Si16OS31 [C2] / B3LYP / density: 2.13 g/cm³ / energy above competing phases: 81 meV/atom
Sr15AgCu8O24 [C2] / r2SCAN+U / shear modulus: 56 GPa / Young's modulus: 144 GPa
ferroelectric LiTaO3 [R3c] / PBEsol with ACBN0's U's / calculated band gap by ACBN0: 5.60 eV; vs experimental value: band gap = 4.53 eV (powder, diffuse reflectance)
FeTaTe3 [P2_1/m] / r2SCAN+rVV10 / formation energy: -0.31 eV per atom